DFT results

Formula & Space group & System & Theory & Remark & Result & observed \\
\hline
NbO5V & Cm & +1.5% (001) biaxial strain & PBE & - & calculated energy band gap 1.59 eV & - \\
O3SrZr & Pm-3m & constrained to the SrRuO3 lattice & HSEsol & - & calculated energy band gap 5.17 eV & - \\
trigonal Te & - & - & LDA & without LO-TO splitting & maximum zone-center phonon frequency (no LO-TO splitting) 125 cm-1 & highest zone-centre phonon = 140 cm⁻¹ (trigonal, 300 K, Raman scattering) \\
AlCu2Rh & P4/mmm & - & PBE & - & formation enthalpy -0.43 eV per atom & - \\
KLaMgMoO6 & F-43m & - & PET-OMAD-S+D3(BJ) (machine-learned potential) & - & min. optical phonon freq. at Γ (imag. as negative) -171.0 cm-1 & - \\
ordered InTe0.25Se0.25S0.5 & P3m1 & - & rVV10 & - & Voigt–Reuss–Hill shear modulus 14.07 GPa; Hill-averaged Young's modulus 36.26 GPa; C11 60.22 GPa; C12 21.85 GPa; C13 16.12 GPa; C33 37.38 GPa & - \\
Mg3ZnO4 & Pm-3m & -4.5% uniaxial strain along [111], other dimensions held & PBE & doubtful & hole effective mass (harmonic mean over directions) 0.943 m0 & - \\
ordered WSe0.5Te1.5 & P-3m1 & - & rVV10 & - & calculated energy band gap 0.47 eV & - \\